According to PBEsol, B2 MgY in Pm-3m has a volume of 26.5 Å³/atom. Experiment gives it a volume of 27.65 Å³/atom (diffraction).

According to r²SCAN, In$_{4}$O$_{4}$SeS in P-6m2, hexagonal has a volume of 15.4 Å³/atom.